Q: What does r2SCAN+D3(BJ) give for C₁₀Br₈N₂ in P2₁/c (remark: doubtful)?
A: The average electron effective mass is 2.61 m_0.

Q: What does HSE06+D3 give for TiPt₂S₃Se₃ in P3m1 ((0001) plane strained biaxially by +1.6%)?
A: The calculated minimum direct energy gap is 0.774 eV, the elastic strain energy is 5.729 meV per atom and the mean in-plane stress σ∥ (positive = tensile) is 2.809 GPa.

Task: estimate the r2SCAN+rVV10 result for Fe3Mn2 in I4/mmm.
Answer: DOS near EF (about ±0.2 eV) 0.983 states/eV per atom, near-EF spin polarization 48.91 % and largest atomic spin magnetic moment 2.500 μ_B

Task: estimate the r2SCAN result for Tl₂NiSnTe₄ in I4̄2m.
Answer: heat of formation -0.21 eV/atom

Q: What does HSE06 give for RaSr₂Pb₆As₆ in P3̄1m (remark: doubtful: it includes the strain energy of another functional's geometry)?
A: The heat of formation is -0.45 eV/atom.

Q: What does HSE06 give for Mg2YTaO6 in R3 (remark: doubtful)?
A: The hole effective mass (harmonic mean over directions) is 3.032 m_0.

Task: estimate the r2SCAN+D3(BJ) result for C15H7Cl2N4O2 in P21/c (at 1 GPa).
Answer: lattice parameter a 6.471 Å, b 9.961 Å, c-axis lattice parameter 20.49 Å, mass density 1.785 g/cc, mean nearest-neighbor separation 1.216 Å and minimum first-shell coordination distance d_min of O 1.233 Å
Measurements on C15H7Cl2N4O2 (P21/c) find a = 6.872 Å (single crystal, 293 K, single-crystal X-ray diffraction, on the paper's own axes).

Task: estimate the HSE06 result for HfZrTa₄Mo₂C₆ in Pm ((010) plane strained biaxially by +0.75%).
Answer: DOS near EF (about ±0.4 eV) 0.172 states/eV per atom, elastic strain energy 2.549 meV per atom and mean in-plane stress σ∥ (positive = tensile) 4.427 GPa